DFT results

D022 TiAl3 (No. 139), at 6 GPa
functional: DFT-PBE
mean atomic volume: 15.1 Å³ per atom

GaBAs2 (R3m), +3% uniaxial strain along [0001]
functional: DFT-PBEsol
mean atomic volume: 18.5 Å³ per atom

B2 PdCu (Pm-3m), at 10 GPa
functional: CHGNet 0.3.0 (machine-learned potential)
mean atomic volume: 12.9 Å³ per atom
observed: PdCu (Pm-3m) at ambient pressure: volume = 13.34 Å³/atom (diffraction)

AuCu3-type MgPd3
functional: DFT-PBEsol
mean atomic volume: 14.9 Å³ per atom